| crystal | space group | functional | remark | result | observed |
|---|---|---|---|---|---|
| orthorhombic VCO$_{4}$ | Cmm2, No. 35 | r²SCAN+D4 | - | min. optical phonon freq. 117 cm⁻¹; frequency of the highest optical mode at the Γ point (LO–TO splitting included) 1792 cm⁻¹; total width of the hyperbolic bands 831 cm⁻¹; lowest polar phonon frequency 117 cm⁻¹ | - |
| triclinic NaBeF$_{3}$ (sodium trifluoroberyllate) | P$\bar{1}$, No. 2 | r²SCAN+rVV10 | - | net magnetic moment μ 0.0 μ_B/atom | - |
| orthorhombic LiNiAs | Pnma, No. 62 | DFT (r2SCAN) | - | decomposition energy (negative if stable) -21 meV per atom; total DOS at the Fermi energy 0.47 per eV per atom | - |
| orthorhombic K$_{2}$ZnCH$_{6}$ | Pnma, No. 62 | DFT (r2SCAN) | - | heat of formation -0.3 eV per atom | - |
| cubic Cs$_{2}$SiI$_{6}$ | Fm$\bar{3}$m, No. 225 | r²SCAN+rVV10 | - | heat of formation -1.0 eV per atom | - |
| tetragonal RaBaZnN$_{2}$ | P4/mmm, No. 123 | r²SCAN+rVV10 | - | net magnetic moment μ 0.0 μ_B/atom | - |
| cubic Li$_{2}$RhIn | F$\bar{4}$3m, No. 216 | DFT (r2SCAN) | - | theoretical density 6.25 g/cm^3; decomposition energy (negative if stable) -28 meV per atom; cohesion energy 3.15 eV per atom; total DOS at the Fermi energy 0.34 per eV per atom | - |
| rhombohedral LiVO$_{3}$ (lithium metavanadate) | R$\bar{3}$c, No. 167 | DFT (r2SCAN) | - | net magnetic moment μ 0.0 μ_B/atom | - |
| TaTc | Pm-3m | isotropic Eliashberg theory in PBEsol | - | isotropic Eliashberg T$_{c}$ 0.0 K | - |
| Ca2TiGeO6 | P21/c | DFT (r2SCAN) | without LO-TO splitting | highest-frequency Γ mode without LO–TO splitting 824 cm⁻¹ | - |
| orthorhombic TaMn$_{2}$B$_{4}$ | Immm, No. 71 | DFT (r2SCAN) | - | atomic volume 9 A^3/atom | - |
| trigonal MgBe$_{2}$V$_{2}$O$_{8}$ | P$\bar{3}$, No. 147 | hybrid DFT (HSE06) | - | calculated energy band gap 5.0 eV | - |
| rhombohedral Sr$_{2}$BiNbO$_{6}$ | R3, No. 146 | DFT (r2SCAN) | - | heat of formation -2.7 eV per atom | - |
| orthorhombic CsSb$_{2}$I$_{7}$ | Fmm2, No. 42 | r²SCAN+rVV10 | - | heat of formation -0.6 eV per atom | - |
| orthorhombic Nd$_{3}$TaO$_{7}$ | Cmc2$_{1}$, No. 36 | DFT (r2SCAN) | - | atomic volume 15 A^3/atom | Nd3TaO7 (C2221): volume 14.38 Å³/atom (298 K, diffraction) |
| tetragonal SrIr$_{2}$As$_{2}$ | I4/mmm, No. 139 | DFT (r2SCAN) | - | net magnetic moment μ 0.0 μ_B/atom | - |
| monoclinic K$_{4}$LiNb$_{3}$O$_{10}$ | Cm, No. 8 | DFT (r2SCAN) | - | theoretical density 3.80 g/cm^3; cohesion energy 5.47 eV per atom | - |
| SrSn3 | Pm-3m | DFT (r2SCAN) | - | atomic volume 28 A^3/atom | - |
| monoclinic HgCl·H$_{2}$O | C2, No. 5 | r²SCAN+D4 | - | atomic volume 17 A^3/atom | - |
| trigonal Sc$_{2}$Rh$_{3}$In | P$\bar{3}$m1, No. 164 | DFT (PBEsol) | - | calculated energy band gap 0.0 eV | - |
| orthorhombic SnO (tin monoxide) | Pmn2$_{1}$, No. 31 | r²SCAN, of the electrons alone | - | linear birefringence 0.356; refractive index n 2.516 | SnO (P4/nmm): refractive index 2.78 (at 589 nm) |
| CsPaO3 | Pm-3m | DFT (r2SCAN) | - | ε$_{s}$ 23 | - |
| monoclinic InSb$_{2}$S$_{4}$I | C2/m, No. 12 | r²SCAN+rVV10 | - | heat of formation -0.5 eV per atom | - |
| rhombohedral Tl$_{3}$BaInI$_{6}$ | R3c, No. 161 | r²SCAN+rVV10 | - | net magnetic moment μ 0.0 μ_B/atom | - |